Computed values

orthorhombic FeSSe (Pmn2₁), +1.2% biaxial strain in the (100) plane; DFT-PBEsol; total energy per atom referenced to zero strain 3.959 meV per atom; mean in-plane stress (negative in compression) 3.756 GPa
orthorhombic ordered Rb₀.₅K₀.₅AlBr₄ (Cmmm); DFT-PBEsol; cell volume per atom 32 Å^3/atom
tetragonal CoCu₂Ni (P4mm); DFT-PBEsol; electronic density of states near the Fermi level (within about 0.2 eV) 0.702 states/eV per atom; ⟨vF⟩ 3.492 10⁵ m/s; spin polarization near the Fermi level -50.66 %; largest single-site spin moment (m_max) 1.571 μB
tetragonal O₂PbSeZr (P4/mmm), at 5 GPa; MACE-MPA-0 (machine-learned potential); cell volume per atom 19 Å^3/atom
rhombohedral ordered Mg₀.₅Hg₀.₅S (R3m), -1.6% uniaxial strain along [11-20]; HSE06@PBE; theoretical lowest direct bandgap 1.743 eV
hexagonal CuLi₆Zn (P6̄m2); DFT-PBEsol; cell volume per atom 15 Å^3/atom
tetragonal F₄K₂Pd (P4/mmm); DFT-PBEsol; incompressibility 24 GPa
rock salt NTm, +3.6% shear strain between [001] and [110]; MACE-MPA-0 (machine-learned potential); total energy per atom referenced to zero strain 7.535 meV per atom; shear stress σs 4.877 GPa
CuAu-ordered AgInSe₂ (P4̄m2), +3% biaxial strain in the (110) plane; r2SCAN+rVV10; total energy per atom referenced to zero strain 5.006 meV per atom; mean in-plane stress (negative in compression) 0.945 GPa
tetragonal Ba₂O₆SnZr (P4/mmm); DFT-PBE; theoretical lowest direct bandgap 2.632 eV; vs observed: BaZr0.5Sn0.5O3 (alloy, Pm-3m): band gap 4.2 eV (UV-vis diffuse reflectance at room temperature)
BiClTe, 2D sheet; rSCAN; EA 4.2 eV
rhombohedral La₂O₆PbZr (R3̄); r2SCAN+rVV10 (remark: without LO-TO splitting); highest Γ-point phonon frequency 655 1/cm